ordered Cd0.25Zn0.75S0.5Se0.5 in R3m, rhombohedral by GGA-PBEsol -> effective mass of electrons 0.11 m_0
Hf5CN4 in R-3m, rhombohedral by GGA-PBE (remark: doubtful: it includes the strain energy of another functional's geometry) -> formation enthalpy -1.7 eV per atom
Rb2Pd3S4 in Fddd, orthorhombic by PET-MAD-S 1.6 (machine-learned potential) -> mean atomic volume 25 Å^3/atom
ZrCrN2 in P4/mmm, tetragonal by GGA-PBE (remark: without LO-TO splitting) -> maximum zone-center phonon frequency (no LO-TO splitting) 541 cm^-1
ordered ZnS0.5Se0.5 in P3m1, trigonal, biaxially strained by +2% in the (0001) plane by HSE06 -> computed E_g (direct) 2.499 eV
ordered In0.5Al0.25Ga0.25S0.25Se0.75 in P3m1, trigonal by PBEsol+D3(BJ) -> computed band-gap energy 0.6 eV
WMoSe3Te in P3m1, -4.5% uniaxial strain along [1-100], other dimensions held by SevenNet-l3i5+D3(BJ) (machine-learned potential) -> energy relative to the unstrained structure 17.11 meV/atom, tension-positive uniaxial stress -5.929 GPa
CaFe2ZrO6 in R3, rhombohedral by GGA-PBE -> largest local magnetic moment (spin contribution) 3.713 Bohr magnetons
MnP-type FeP in Pnma, +1% biaxial strain in the (001) plane by PET-OMat-S (machine-learned potential) (remark: not the ground state) -> energy relative to the unstrained structure 2.738 meV/atom, average of the two in-plane principal stresses (tension taken as positive) 3.753 GPa
C in Fd-3m, cubic, biaxially strained by +0.5% in the (111) plane by HSE06@PBE -> computed band-gap energy 5.2 eV; vs measured: unstrained C (diamond, Fd-3m): band gap 5.4 eV (298 K)
AuCu3-type LuGa3 by r²SCAN -> mean atomic volume 18 Å^3/atom; vs measured: volume 18.11 Å³/atom (diffraction)
ErNi2Si2 in I4/mmm, tetragonal, (100) in-plane biaxial strain of +3%, no out-of-plane cell relaxation by CHGNet 0.3.0 (machine-learned potential) -> energy relative to the unstrained structure 22.25 meV/atom, average of the two in-plane principal stresses (tension taken as positive) 7.132 GPa
Ba3ZrTi2O9 in P4/mmm, tetragonal, biaxially strained by -3.6% in the (001) plane by GGA-PBEsol -> hole effective mass (harmonic mean over directions) 1.520 m_0, energy relative to the unstrained structure 44.16 meV/atom, average of the two in-plane principal stresses (tension taken as positive) -15.64 GPa
BaIr2B2 in I4/mmm, tetragonal by GGA-PBE -> formation enthalpy -0.5 eV per atom
Cd5MgS5Se in P3m1, trigonal by GGA-PBEsol -> formation enthalpy -0.7 eV per atom
ZrCl4 in P2/c, monoclinic by PBE+D3(BJ) -> mean atomic volume 27 Å^3/atom; vs measured: volume 27.82 Å³/atom (diffraction)
VCoSi in F-43m, cubic, +3% [001] uniaxial strain by PET-OMat-S+D3(BJ) (machine-learned potential) (remark: without LO-TO splitting) -> maximum zone-center phonon frequency (no LO-TO splitting) 377 cm^-1
ordered In0.5Ga0.5N in Pmn21, orthorhombic by r²SCAN -> mean atomic volume 13 Å^3/atom
CaFeOS in Cmcm by GGA-PBE -> DOS near E_F (about ±0.2 eV) 0.603 states/eV per atom
PbSi3C2Ge2 in P3m1, trigonal by GFN1-xTB (tight binding) -> DOS near E_F (about ±0.2 eV) 0.213 states/eV per atom
Hf3Nb2N5 in R-3m, rhombohedral, -1% [1-100] uniaxial strain by r²SCAN -> mean atomic volume 11 Å^3/atom
ordered Ge0.5Si2.5N4 in I-4, tetragonal, biaxially strained by -2% in the (110) plane by GGA-PBEsol -> mean atomic volume 10 Å^3/atom
Al3P2As in P3m1, +1.5% uniaxial strain along [1-100] by GGA-PBEsol -> energy relative to the unstrained structure 1.717 meV/atom, tension-positive uniaxial stress 1.753 GPa
Li2TaNbO6 in P4/m, at 1.5 GPa by HSE06@PBE -> computed E_g (direct) 4.211 eV
AlBNP in P-6m2, hexagonal, -1% [11-20] uniaxial strain by HSE06@PBE -> computed E_g (direct) 0.782 eV
HfZr2NbO8 in C222, orthorhombic by SevenNet-0 (machine-learned potential) (remark: without LO-TO splitting) -> maximum zone-center phonon frequency (no LO-TO splitting) 643 cm^-1
Sr2InNbO6 in Fm-3m, cubic by GGA-PBE -> computed band-gap energy 3.7 eV
Mg3Hf2O7 in Cmc21, orthorhombic, (001) in-plane biaxial strain of +4.5%, no out-of-plane cell relaxation by r²SCAN -> mean NN distance 2.076 Å, shortest Hf nearest-neighbour distance 2.072 Å, longest Hf bond length in the first coordination shell 2.163 Å
ordered Ta1.5Nb0.5O5 in Amm2, orthorhombic, at p = 3 GPa by GGA-PBEsol -> lowest Γ-point phonon frequency excluding acoustic modes (imaginary reported as negative) 35.40 cm^-1
ordered Si0.5Ge0.5 in Cm, monoclinic, at p = 2 GPa by GGA-PBE -> cell length a 14.13 Å, b 3.945 Å, c 6.468 Å, crystal density 3.740 g/cc, mean NN distance 2.383 Å, shortest Ge nearest-neighbour distance 2.371 Å
KLaZr2O6 in I-42m by GGA-PBEsol -> mean atomic volume 14 Å^3/atom
TiPtSe4 in P21/m, monoclinic, constrained to the SnPtSe4 lattice by LDA (remark: doubtful) -> DOS near E_F (about ±0.4 eV) 0.369 states/eV per atom